Computed values

Crystal  Space group  System  Functional  Remark  Magnetic moment [μB/atom]  measured
gupeiite (Fe3Si)  -  -  r2SCAN  -  1.65  saturation moment per atom 1.27 μB (D0_3, 6.5 K, bulk, prepared at 800 C)
In2Co6CN  Fm-3m  -  GAM  -  0.63  -
Fe2CoSi  F-43m  on the lattice of Fe2CoGe  BEEF-vdW  -  1.27  unstrained Fe2CoSi (inverse Heusler Xa (Hg2CuTi type), F-43m): saturation moment per atom 1.248 μB
Zr2VCrGe2  Immm  -  rev-vdW-DF2  doubtful  0.06  -
cubic perovskite FeBaO3  -  +2.4% equibiaxial strain in (111), other strain components zero  r2SCAN+SOC  -  0.80  unstrained FeBaO3 (cubic perovskite, Pm-3m): saturation moment per atom 0.7 μB (powder, in a saturating field, magnetisation)
CoTi2  I4/mmm  pressurized to 2 GPa  OFR2  -  0.14  -
Au5Ti  Cmmm  -  BLYP  -  0.14  -
Pt2CoMo  Cmcm  -  LDA  -  0.19  -